[r²SCAN+D3] Se (space group C2/c): volume = 24.6 Å³ per atom [measured: Se (P21/c): volume 29.25 Å³/atom (150 K, diffraction)]
[DFT (r2SCAN)] KCu2Se2 (space group #139): volume = 21.4 Å³ per atom [measured: KCu2Se2 (Fmmm): volume 21.91 Å³/atom (diffraction)]
[DFT (r2SCAN)] Pt2CoGa (space group #123): volume = 14.0 Å³ per atom
[DFT (PBE)] BaPtF4 (space group #140): volume = 18.2 Å³ per atom